Benchmark for NaCl-type LaN

Debye temperature. Measurements give 300 K (B1, calorimetric, computed per mole of metal atoms only, low-temperature specific heat). Calculations give 418.9 K with HSE06, 327.9 K with SevenNet-l3i5 (machine-learned potential), 376.7 K with MACE-MPA-0 (machine-learned potential), 388 K with BEEF-vdW, 400 K with LDA, 386.2 K with PET-OMat-S (machine-learned potential), 396.9 K with rVV10, 400 K with vdW-DF-cx, 405.6 K with r²SCAN, 393.1 K with PBE, 415.3 K with PET-MAD-S 1.6 (machine-learned potential), 420 K with PBE0, 398 K with PBE+D3 and 396.6 K with PBEsol.

Lattice constant a. In the lab it is 5.286 Å (rock salt). Calculations give 5.26 Å with vdW-DF-cx, 5.344 Å with B3LYP, 5.337 Å with revPBE, 5.251 Å with PBEsol, 5.282 Å with rev-vdW-DF2, 5.285 Å with HSE06, 5.216 Å with LDA, 5.3 Å with optB88-vdW, 5.262 Å with revPBE+D3, 5.3 Å with r²SCAN, 5.307 Å with PBE, 5.29 Å with PBE0, 5.29 Å with r2SCAN+rVV10 and 5.294 Å with revTPSS.

Bulk modulus. Measurements give 135.5 GPa (powder, high-pressure XRD). Calculations give 122.8 GPa with PBE, 127.3 GPa with PBE+D4, 126.9 GPa with SevenNet-l3i5 (machine-learned potential), 122 GPa with rVV10, 129.3 GPa with PBEsol, 134.1 GPa with the RPA on the bulk modulus (on r2SCAN's orbitals), 136.7 GPa with LDA, 135 GPa with r2SCAN+rVV10, 146.2 GPa with CHGNet 0.3.0 (machine-learned potential), 124 GPa with MACE-MPA-0 (machine-learned potential), 118.1 GPa with PET-OMat-S (machine-learned potential), 132 GPa with r²SCAN, 135.4 GPa with HSE06 and 172.8 GPa with PET-OMAD-S (machine-learned potential).